intermetallic WTi2Al [P4_2/mmc]
functional: EAM (force field)
elastic constant C44: 23.37 GPa
ν_VRH: 0.360
longitudinal sound velocity v_l (polycrystalline): 5.352 km/s
shear sound speed (polycrystalline): 2.502 km/s
Θ_D (elastic): 322.0 K

tantalum niobium tungsten carbide Ta2NbWC2 [P3m1]
functional: DFT (r2SCAN)
a-axis lattice constant: 3.102 Å
lattice parameter c: 9.724 Å
crystal density: 13.58 g/cm^3
mean nearest-neighbor separation: 2.166 Å

β-tellurium(VI) oxide, biaxial ε_∥ = -2%, (0001) plane
functional: PET-MAD-S 1.6+D3(BJ) (machine-learned potential)
strain energy per atom: 5.222 meV/atom
⟨σ_∥⟩ (tension positive): -3.858 GPa

lithium thorium tin selenide Li2ThSnSe4 [P2/m], biaxial ε_∥ = -2%, (001) plane
functional: DFT (PBEsol)
remark: doubtful
static dielectric constant κ: 31.3

ZrSe3 [P21/m], -1% uniaxial strain along [010]
functional: HSE06+D3(BJ)
calculated bandgap: 0.57 eV
experimental value: unstrained ZrSe3 (ZrSe3 type, P21/m): optical gap = 1.2 eV (optical absorption)

MgBeZn2Se4 [P3m1]
functional: SevenNet-0 (machine-learned potential)
remark: without LO-TO splitting
maximum zone-center phonon frequency (no LO-TO splitting): 490 cm-1

indium titanate [Cmcm]
functional: HISS
calculated bandgap: 5.06 eV

intermetallic Sc2Pd2CuAu [Amm2], keeping the Sc2Pd2AgAu lattice
functional: DFT (r2SCAN)
DOS near E_F (about ±0.2 eV): 0.571 states/eV per atom

cesium lithium scandium chloride Cs2LiScCl6 [Fm-3m], 1 GPa
functional: HSE12s
calculated minimum direct energy gap: 5.677 eV

In5Al2As4P3 [R3m], +2.25% shear strain between [1-100] and [0001]
functional: DFT (PBEsol)
lowest q = 0 optical phonon frequency ν_opt (minus sign if imaginary): 27.30 cm-1

rhombohedral perovskite lanthanum aluminium oxide, uniaxial strain ε = +1% along [11-20]
functional: DD-PBE0
calculated minimum direct energy gap: 5.545 eV
experimental value: unstrained LaAlO3 (R-3c): band gap = 5.6 eV (single crystal, optical measurement)

ZrTa3Si4Te4 [I4mm], biaxial ε_∥ = +2.4%, (001) plane
functional: rVV10
remark: without LO-TO splitting
maximum zone-center phonon frequency (no LO-TO splitting): 360 cm-1

sodium gold sulfide NaAuS [Cmcm]
functional: r2SCAN+D4
remark: doubtful: it includes the strain energy of another functional's geometry
formation energy: -0.77 eV atom⁻¹

Li3YSc2S3Te3 [P31m]
functional: DFT (r2SCAN)
relative permittivity ε_r (electronic contribution, averaged over directions): 6.419
long-wavelength index of refraction (isotropic average): 2.534

Sc3Zr [Cmmm]
functional: PET-OMat-S (machine-learned potential)
remark: without LO-TO splitting
maximum zone-center phonon frequency (no LO-TO splitting): 194 cm-1

ScLiSTe [R-3m]
functional: DFT (PBEsol)
formation energy: -1.40 eV atom⁻¹

scandium indium gallium nitride Sc2InGaN4 [Cmmm]
functional: hybrid DFT (HSE06)
calculated minimum direct energy gap: 1.756 eV

hafnium titanium tungsten nitride HfTi2WN4 [Pmm2]
functional: hybrid DFT (HSE06)
calculated bandgap: 0.00 eV

carbonyl sulphide [R3m]
functional: PBEsol+D3
remark: without LO-TO splitting
maximum zone-center phonon frequency (no LO-TO splitting): 2015 cm-1
experimental value: COS (R3m): highest zone-centre phonon = 2004 cm⁻¹ (film, 65 K, infrared transmission at normal incidence)

Ge3C [R3m]
functional: SCAN
DOS near E_F (about ±0.2 eV): 0.118 states/eV per atom

intermetallic Sc3Pd2Mg [P4/mmm]
functional: DFT (PBEsol)
DOS near E_F (about ±0.2 eV): 0.755 states/eV per atom
ħω_p (directional average): 4.161 eV
basal-plane Drude plasma energy ħω_p: 4.709 eV
c-axis unscreened plasma energy: 2.753 eV
⟨ρλ⟩ (orientational average): 13.01 10⁻¹⁶ Ω m²
(ρλ)_ab: 10.38 10⁻¹⁶ Ω m²

cesium cadmium antimonide CsCdSb [P4/nmm]
functional: PET-MAD-S 1.6 (machine-learned potential)
compression modulus: 19 GPa

VSn [Cmmm]
functional: WC
DOS near E_F (about ±0.4 eV): 0.787 states/eV per atom

In2Al3GaP4Sb2 [Cm]
functional: DFT (r2SCAN)
crystal density: 4.154 g/cm^3
mean nearest-neighbor separation: 2.465 Å
a-axis lattice constant: 18.04 Å
lattice parameter b: 4.122 Å
lattice parameter c: 8.282 Å
β (conventional cell): 103.9 °

TaV2Ru3Co3Pt3 [P-1]
functional: DFT (LDA)
remark: doubtful: it includes the strain energy of another functional's geometry
formation energy: -0.34 eV atom⁻¹

WRu2Ag [Ama2]
functional: OFR2
formation energy: 0.32 eV atom⁻¹

chalcopyrite CuTlTe2
functional: SOGGA
DOS near E_F (about ±0.2 eV): 0.111 states/eV per atom

K2CdSiS3Te [Cm]
functional: DFT (r2SCAN)
formation energy: -0.98 eV atom⁻¹

gallium(III) arsenate [Cmmm]
functional: DFT (PBEsol)
lowest q = 0 optical phonon frequency ν_opt (minus sign if imaginary): 125.7 cm-1

intermetallic LaSc2Ga3 [P4/mmm]
functional: hybrid DFT (HSE06)
remark: without LO-TO splitting
maximum zone-center phonon frequency (no LO-TO splitting): 227 cm-1

CaZnCdGaAl [C2]
functional: PET-OMat-S (machine-learned potential)
cell volume per atom: 21.3 Å³ per atom

intermetallic TaMnIrAl [F-43m], uniaxial strain ε = -0.75% along [111]
functional: optPBE-vdW
remark: doubtful: the gap is so narrow that the bands may be crossed or inverted
calculated bandgap: 0.03 eV